DFT results

According to PBEsol, SrRu₂As₂ (100) (I4/mmm) (d_slab = 8.3 Å) has a density of states N(E) averaged over approximately E_F ± 0.2 eV of 0.830 states/eV per atom.
Experiment gives TiO2 (P42/mnm) an ionisation energy of 8.2 eV ((110) face). According to PBEsol, rutile TiO₂ (100) (P4₂/mnm) (d_slab = 6.9 Å) has an ionization potential of 7.8 eV.
According to PET-OMAD-S (machine-learned potential), the (311) surface of SrB6 (Pm-3m) (5.0 Å film) has a surface formation energy of 2.3 J/m^2.
At the revPBE level, Li₃Ga₂ (0001) (R-3m) (d_slab = 13.8 Å) shows a WF of 3.9 eV.